DFT results

Ca4Cu (Pm-3m) by PBEsol => electron-phonon resistivity at 300 K 17 μΩ·cm
Hf3Se4Te2 (P-3m1) by r²SCAN (remark: doubtful: it includes the strain energy of another functional's geometry) => enthalpy of formation -1.4 eV per atom
Mo3B4 (Immm) by r²SCAN => enthalpy of formation -0.4 eV per atom
Sc2TiAlC (P4/mmm) by r²SCAN => crystallographic density D_x 3.482 g/cm³, average nearest-neighbor distance 2.355 angstrom, cell length a 4.461 angstrom, cell length c 4.237 angstrom, mean Ti-site bond distance (CN = 2) 2.118 angstrom
Fr2CuAgO4 (Amm2), +3% uniaxial strain along [100], other dimensions held by DD-r2SCANH => calculated lowest direct bandgap 4.016 eV
CuAlS2 (P63/mmc), +2.4% uniaxial strain along [11-20], other dimensions held by PBEsol => strain energy 3.389 meV/atom, stress along the uniaxial loading direction (positive for tension) 2.568 GPa
Sr2IrRhN2 (Pmmm) by MACE-MPA-0 (machine-learned potential) => bulk modulus K 80 GPa
RbScTe2 (R-3m) by LDA => mean atomic volume 31 Å³/atom
Lu2S2Te (Immm) by PBEsol (remark: doubtful) => average electron effective mass 0.55 m_0
Ca2Os2Ge2C (C2/m) by r2SCAN+SOC => electronic DOS in a window of about ±0.4 eV centered on the Fermi energy 0.339 states/eV per atom
Ba4LiZn3Ge4 (I-42m) by PBEsol => enthalpy of formation -0.5 eV per atom
Ag5In (R32) by PBEsol => enthalpy of formation -0.1 eV per atom
K2CsSbO4 (I-4) by PBEsol+D3 => average electron effective mass 0.46 m_0
Hf3Nb5Ru4 (I4/mmm), -2% uniaxial strain along [001] by r²SCAN (remark: without LO-TO splitting) => highest-frequency Γ mode without LO–TO splitting 234 cm^-1
CoFeB2 (Amm2) by HSE06 (remark: doubtful) => enthalpy of formation -0.1 eV per atom
Ge2AsPSe2 (P-1) by r2SCAN+D3(BJ) (remark: doubtful) => average electron effective mass 0.58 m_0
BaSrCuAs2 (Cmc21), +1.5% shear strain between [001] and [010] by HSE06 (remark: doubtful: this method may have relaxed the cell to another structure than the given one) => electronic DOS in a window of about ±0.2 eV centered on the Fermi energy 0.513 states/eV per atom, strain energy 0.344 meV/atom, shear stress component 0.241 GPa
CaPb2Te3 (Immm) by PBEsol => calculated lowest direct bandgap 1.339 eV
K2CdGeS4 (C2) by WC => mean atomic volume 26 Å³/atom
ordered WOI0.5Br1.5 (P1) by r2SCAN+rVV10 => crystallographic density D_x 7.100 g/cm³, average nearest-neighbor distance 2.266 angstrom, cell length a 3.795 angstrom, lattice parameter b 6.890 angstrom, cell length c 7.316 angstrom, mean W-site bond distance (CN = 2) 1.899 angstrom
2H-YCuO2 (P63/mmc) by HSE06 => calculated VBM–CBM gap 4.0 eV; vs experimental value: YCuO2 (phase not stated): optical gap = 3.5 eV
Ba2Y2AgAuSe2Te4 (Amm2) by DD-r2SCANH => calculated VBM–CBM gap 1.6 eV
cubic ZnTe, +3% shear strain between [001] and [110] by Stillinger-Weber (force field) => strain energy 1.831 meV/atom, shear stress component 0.695 GPa
Cu2MgSnS2Se2 (C2) by PBEsol => lowest q = 0 optical phonon frequency ν_opt (minus sign if imaginary) 59.21 cm^-1
TiAg2In (Fm-3m) by PET-OMAD-S (machine-learned potential) (remark: without LO-TO splitting) => highest-frequency Γ mode without LO–TO splitting 180 cm^-1
Ta3Nb2Au (P4/mmm) by PBEsol (remark: without LO-TO splitting) => highest-frequency Γ mode without LO–TO splitting 222 cm^-1
MnCo2Sn4 (R-3m) by PBEsol (remark: without LO-TO splitting) => highest-frequency Γ mode without LO–TO splitting 217 cm^-1
In4GaPAs4 (Imm2) by AM05 => mean atomic volume 27 Å³/atom
Li3YAs2 (P-3m1) by r²SCAN => lowest q = 0 optical phonon frequency ν_opt (minus sign if imaginary) 129.8 cm^-1
AgHg2GaTe4 (I-42m) by revM06 => calculated lowest direct bandgap 1.932 eV
2H-WSe2, -3% uniaxial strain along [0001], other dimensions held by TASK => calculated lowest direct bandgap 1.671 eV; vs experimental value: WSe2 (P63/mmc): smallest direct gap = 1.69 eV (as the energy of the A exciton, extrapolated to 0 K, by reflectance contrast spectroscopy, on a flake 20 nm thick)
MgZr3N (Pmmm) by PET-OMAD-S (machine-learned potential) => lowest q = 0 optical phonon frequency ν_opt (minus sign if imaginary) 134.5 cm^-1